Simulation summary

crystal; space group; system; experimental value; theory; remark; average volume per atom [Å3/atom]
monoclinic intermetallic NbWMo; C2/m, monoclinic; -; -; SevenNet-0 (machine-learned potential); -; 16.7
orthorhombic tungsten dioxide; Pbcn, orthorhombic; -; WO2 (P21/c): volume 11.09 Å³/atom (diffraction); PBEsol; -; 10.9
LiZnBN2; I-4m2; -; -; PET-OMAD-S (machine-learned potential); -; 12.0
trigonal manganese selenide; P-3m1, trigonal; -; MnSe (P63mc): volume 24.70 Å³/atom (diffraction); rev-vdW-DF2; not the ground state; 19.8
NbCu2; P6/mmm; -; -; MACE-MPA-0 (machine-learned potential); -; 14.0
gamma′-Co₃Ta; -; -; volume 12.36 Å³/atom (diffraction); EAM (force field); -; 12.3
cubic intermetallic AuCu₂Al; F-43m, cubic; -; -; EAM (force field); -; 14.4
monoclinic intermetallic Ca₂Pd₂GaSn₃; Cm, monoclinic; -; -; PBEsol; -; 21.5
trigonal TiMn₂S₆ (titanium manganese sulfide); P-3m1, trigonal; -; -; rev-vdW-DF2; -; 17.5
rocksalt indium nitride; Fm-3m, cubic; -0.8% biaxial strain in the (001) plane; unstrained InN (P63mc): volume 15.39 Å³/atom (diffraction); WC; -; 12.7
tetragonal intermetallic Fe₂CoNi; P4/mmm, tetragonal; -1.5% biaxial strain in the (110) plane; -; MACE-MPA-0 (machine-learned potential); -; 11.5
TiSiSe; P4/nmm; -; -; PBEsol; -; 15.8